With DFT-PBEsol, we obtain for NaCl-type LuBi (-1% uniaxial deformation along [001]) a theoretical band gap E_g of 0.00 eV. Experiment gives unstrained LuBi (Fm-3m) a band gap of 0 eV (metallic, no gap).
Calculations on Sc3RhGaAl2SnGe [Ima2] with r²SCAN+rVV10 (remark: doubtful: it includes the strain energy of another functional's geometry) yield a formation energy of -0.84 eV per atom.